Computed values

MACE-MPA-0 (machine-learned potential) predicts that Ti$_3$Al$_5$ [#47] (+3% biaxial strain in the (001) plane) has a volume of 16.4 Å³/atom. MS2 predicts that BaSrHf₂O₆ (barium strontium hafnium oxide) [Imm2] (+3.38% shear strain between [100] and [010]) (remark: doubtful) has a hole mass (harmonic mean over directions) of 2.355 m_e. PBEsol gives δ′-NbN (-0.8% biaxial strain in the (0001) plane) a density of states within about 0.2 eV of the Fermi level of 0.193 states/eV per atom, a mean Fermi velocity of 4.682 10⁵ m/s, an energy relative to the unstrained cell of 3.133 meV/atom and a mean in-plane stress, positive in tension of -6.216 GPa. PET-MAD-S 1.6 (machine-learned potential) predicts that CaCu$_3$Zn$_2$ [#65] (-3% biaxial strain in the (010) plane) has a volume of 15.1 Å³/atom. PBE predicts that TeSe$_2$ [#96] has a mean electron effective mass of 0.23 m_e. PW91 gives CdMn$_4$P$_4$S [#139] a net magnetic moment of 1.22 μB/atom. PBE0@PBE predicts that sinoite (Si$_2$N$_2$O) (+1% biaxial strain in the (100) plane) has a calculated smallest direct gap of 7.156 eV. PET-OMAD-S (machine-learned potential) gives MoSn$_2$S$_3$Se$_3$ [#156] (remark: doubtful: it includes the strain energy of another functional's geometry) a formation energy of -0.37 eV/atom. Measurements on NaCl (Fm-3m) find a volume of 22.43 Å³/atom (298 K, diffraction). PBEsol predicts that rock-salt NaCl [Fm-3m] has a volume of 22.0 Å³/atom. PBEsol gives CdInGe [#216] a density of 6.850 g/cm³, a mean distance to the nearest neighbour of 2.869 Å, a lattice constant a of 6.625 Å and a mean distance from the Cd site to its 4 nearest neighbours of 2.869 Å. PBE gives CdZnO$_2$ [#156] (+1.2% biaxial strain in the (0001) plane) a lowest optical phonon at the zone centre (negative if imaginary) of 68.79 cm⁻¹. r2SCAN predicts that CuGaW$_2$O$_8$ [#15] has a lattice constant a of 9.225 Å, a lattice constant b of 11.37 Å, a lattice constant c of 4.935 Å, a density of 8.071 g/cm³, a mean distance to the nearest neighbour of 1.884 Å and a β of the conventional cell of 90.67 °.